crystal  space group  system  functional  remark  result  lab value
Ti2SiCN2  P3m1  -  PET-OMat-S (machine-learned potential)  -  formation energy -1.0 eV atom⁻¹  -
VNb  Pm-3m  -  GGA-PBEsol  -  second-order elastic constant C44 9.61 GPa; isotropic Poisson ratio (VRH) 0.442; longitudinal wave speed cL in a polycrystal 5.249 km/s; polycrystalline shear wave velocity 1.691 km/s; θD from the mean sound velocity 230.8 K  Nb0.5V0.5 (alloy, Im-3m): Debye temperature 305 K (calorimetric); VNb (alloy, Im-3m): Poisson's ratio 0.381 (Hill average of constants from in-situ neutron diffraction)
germanium monotelluride  -  freestanding sheet, +1% equibiaxial in-plane strain  PET-MAD-S 1.6 (machine-learned potential)  -  strain energy 1.256 meV per atom; mean in-plane 2D stress (positive = tensile) 0.406 N/m  -
yttrium(III) chloride  -  freestanding sheet  HSEsol  -  theoretical smallest direct gap 6.533 eV  -
Ge4SSe3  Pm  -  LDA  -  harmonic average of the effective mass of holes over crystal directions 0.680 mₑ  -
Al8Fe4Gd  I4/mmm  -1.6% isotropic strain within the (001) plane  GGA-PBEsol  -  strain along the (001) plane normal 0.662 %  -
HfZrSi2O8  I-4m2  -1.6% uniaxial strain along [100]  PET-OMat-S (machine-learned potential)  -  strain energy 3.113 meV per atom; axial stress under uniaxial loading (tensile positive) -5.768 GPa  -
BaAlSiH  P3m1  +3% biaxial strain in the (10-10) plane, other dimensions held  r2SCAN+D3(BJ)  -  theoretical band gap 0.8 eV  -
MoSnS3Se  P3m1  -  GGA-PBEsol  doubtful  density of states within about 0.2 eV of the Fermi energy 0.188 states/eV per atom  -
titanium disilicide  Immm  -  r²SCAN  -  density of states within about 0.2 eV of the Fermi energy 0.412 states/eV per atom; average Fermi velocity 6.540 10⁵ m/s  -
Fe4Mn  I4/mmm  -  PET-OMat-S (machine-learned potential)  -  compression modulus 64 GPa  -
GaInS3  R3c  -1.5% isotropic strain within the (0001) plane  GGA-PBEsol  -  strain energy 5.051 meV per atom; mean biaxial stress (tension positive) -2.768 GPa  -
NbVWS8  Cm  -  rev-vdW-DF2  -  density of states within about 0.4 eV of the Fermi energy 0.315 states/eV per atom  -
praseodymium mononitride  Fm-3m  +0.5% isotropic strain within the (001) plane  GGA-PBEsol  -  cell volume per atom 15 Å³/atom  unstrained PrN (Fm-3m): volume 17.12 Å³/atom (diffraction)
ZnMg2O3  P-3m1  +1.6% uniaxial deformation along [0001]  r2SCAN+D4  without LO-TO splitting  highest-frequency Γ mode without LO–TO splitting 634 cm⁻¹  -
Ga2InScN4  Pm  -  HSE  -  theoretical smallest direct gap 2.513 eV  -